{"compound": "Dy2Fe12P7", "space_group": "P-6, no. 174", "method": "GGA-PBE", "lattice parameter a [Å]": 8.949, "c-axis lattice parameter [Å]": 3.642}
{"compound": "AlB5N6", "space_group": "Cm, no. 8", "system": "(001) in-plane biaxial strain of +2.4%", "method": "GFN1-xTB (tight binding)", "CBM effective mass [m_0]": 1.62}
{"compound": "Cd4Sb6ICl", "space_group": "C2", "method": "HSE", "computed Eg^dir [eV]": 1.820}
{"compound": "SnO", "space_group": "Pmn21, no. 31", "system": "uniaxially strained by -0.5% along [001]", "method": "PET-OMat-S+D3(BJ) (machine-learned potential)", "lowest q = 0 optical phonon frequency ν_opt (minus sign if imaginary) [cm-1]": 99.32}
{"compound": "YSc2InN4", "space_group": "P2/m, no. 10", "system": "strained +3% in shear between [100] and [010]", "method": "GGA-PBEsol", "lowest q = 0 optical phonon frequency ν_opt (minus sign if imaginary) [cm-1]": 112.3}
{"compound": "c-BN", "method": "MACE-MPA-0+D3(BJ) (machine-learned potential)", "V/N [Å³/atom]": 6, "lab value": "volume = 5.91 Å³/atom (diffraction)"}
{"compound": "CaH2", "space_group": "P42/mnm, no. 136", "method": "DFT-LDA", "V/N [Å³/atom]": 15, "lab value": "CaH2 (Pnma): volume = 12.25 Å³/atom (150 K, diffraction)"}
{"compound": "Fe7CoNi6", "space_group": "P4/mmm, no. 123", "system": "uniaxially strained by -2.4% along [001]", "method": "GGA-PBEsol", "average strain perpendicular to the loading direction [%]": 1.100}
{"compound": "beta-MgCl2", "space_group": "P-3m1", "method": "SevenNet-0+D3(BJ) (machine-learned potential)", "elastic modulus C44 [GPa]": 4.54, "Poisson's ratio from the Hill-averaged bulk and shear moduli": 0.249}
{"compound": "In3AlP2Sb2", "space_group": "R3m, no. 160", "system": "uniaxially strained by -0.5% along [11-20]", "method": "SevenNet-l3i5+D3(BJ) (machine-learned potential)", "V/N [Å³/atom]": 28}
{"compound": "Sn2SSe3", "space_group": "P-3m1", "method": "MS2", "computed band gap [eV]": 1.0}
{"compound": "Co4GeSi3", "space_group": "R3, no. 146", "system": "(0001) in-plane biaxial strain of -1.5%", "method": "GGA-PBE", "energy relative to the unstrained structure [meV atom⁻¹]": 6.321, "half-trace of the in-plane stress tensor (compression negative) [GPa]": -5.955}
{"compound": "MoSeO6", "space_group": "Pmn21, no. 31", "system": "constrained to the MoTeO6 lattice", "method": "GGA-PBE", "remark": "doubtful", "electronic DOS in a window of about ±0.4 eV centered on the Fermi energy [states/eV per atom]": 0.346}
{"compound": "InSnTe2", "space_group": "P4/mmm", "system": "+1% biaxial strain in the (001) plane, other dimensions held", "method": "WC", "electronic DOS in a window of about ±0.2 eV centered on the Fermi energy [states/eV per atom]": 0.433, "average vF [10⁵ m/s]": 5.837}
{"compound": "Fe2CoNi", "space_group": "P4/mmm, no. 123", "method": "r²SCAN", "electronic density of states at the Fermi level N(EF) [states/eV per atom]": 1.009, "average vF [10⁵ m/s]": 2.965, "spin polarisation of the electronic states near the Fermi level [%]": -72.76, "max. atomic spin moment ms [μB]": 3.042}
{"compound": "Zr2MoRu3Si3", "space_group": "Amm2", "system": "-0.75% biaxial strain in the (001) plane", "method": "r²SCAN", "V/N [Å³/atom]": 15}
{"compound": "TiSiC2", "space_group": "P3m1", "system": "P3m1 order with 38% unlike pairs", "method": "revPBE", "remark": "doubtful: it includes the strain energy of another functional's geometry", "formation enthalpy [eV atom⁻¹]": -0.1}
{"compound": "BaPbSn2O6", "space_group": "P4/mmm", "system": "+1.6% biaxial strain in the (001) plane", "method": "GGA-PBE", "lattice parameter a [Å]": 4.226, "c-axis lattice parameter [Å]": 8.228, "calculated density [g cm⁻³]": 7.662, "mean nearest-neighbor separation [Å]": 2.253, "minimum first-shell coordination distance d_min of Sn [Å]": 2.034, "longest Sn bond length in the first coordination shell [Å]": 2.113}
{"compound": "fcc Ti", "method": "GGA-PBEsol", "bulk modulus B [GPa]": 114, "lab value": "Ti (α, P63/mmc): bulk modulus = 108.4 GPa"}
{"compound": "Sn2STe", "space_group": "P4/mmm, no. 123", "method": "r²SCAN", "lowest q = 0 optical phonon frequency ν_opt (minus sign if imaginary) [cm-1]": -132.9}
{"compound": "HfZrGe2", "space_group": "Pmmn, no. 59", "method": "LAK", "electronic DOS in a window of about ±0.4 eV centered on the Fermi energy [states/eV per atom]": 0.372}
{"compound": "thortveitite-type Y2Si2O7", "system": "uniaxially strained by +3% along [001]", "method": "GGA-PBEsol", "V/N [Å³/atom]": 13, "lab value": "unstrained Y2Si2O7 (C2/m): volume = 12.92 Å³/atom (280 K, diffraction)"}
{"compound": "zinc-blende GaP", "space_group": "F-43m", "system": "+2% biaxial strain in the (110) plane, other dimensions held", "method": "GLLB-SC", "CBM effective mass [m_0]": 0.21, "lab value": "unstrained GaP (zincblende, F-43m): electron mass = 0.35 m_e"}
{"compound": "WMoTe4", "space_group": "P-6m2, no. 187", "system": "(0001) in-plane biaxial strain of -3%", "method": "PBE0@PBE", "computed band gap [eV]": 1.6}
{"compound": "PdNiGeSi", "space_group": "Pmn21", "method": "GGA-PBE", "electronic DOS in a window of about ±0.2 eV centered on the Fermi energy [states/eV per atom]": 0.281}
{"compound": "TiMo", "space_group": "Cmmm, no. 65", "method": "revPBE", "electronic DOS in a window of about ±0.2 eV centered on the Fermi energy [states/eV per atom]": 1.270, "average vF [10⁵ m/s]": 4.223}
{"compound": "Na2CoMnO4", "space_group": "P2/c, no. 13", "method": "r²SCAN", "computed Eg sampled on the k-grid (possibly larger than the full-zone gap, set to 0 when less than 0.1 eV) [eV]": 0.52}
{"compound": "PtPdNi2", "space_group": "Cm, no. 8", "system": "spins antiparallel between neighbouring (100) planes", "method": "DFT-LDA", "electronic DOS in a window of about ±0.2 eV centered on the Fermi energy [states/eV per atom]": 2.410, "average vF [10⁵ m/s]": 1.805, "max. atomic spin moment ms [μB]": 0.000}
{"compound": "beta-GaS", "system": "(0001) in-plane biaxial strain of +3%", "method": "GW (G0W0 from PBE)", "computed band gap [eV]": 2.0, "lab value": "unstrained GaS (P63/mmc): band gap = 2.55 eV (derivative of transmittance and reflectance spectra)"}
{"compound": "SrMn2V2O8", "space_group": "R-3, no. 148", "method": "PBE+U", "net magnetization [μB per atom]": 0.0}
{"compound": "α-Zn3P2", "space_group": "P42/nmc, no. 137", "system": "(001) in-plane biaxial strain of +1%", "method": "GGA-PBEsol", "energy relative to the unstrained structure [meV atom⁻¹]": 1.017, "half-trace of the in-plane stress tensor (compression negative) [GPa]": 1.076}
{"compound": "Mn3GaN", "space_group": "Pm-3m, no. 221", "system": "(001) in-plane biaxial strain of +0.8%", "method": "r²SCAN", "net magnetization [μB per atom]": 1.7}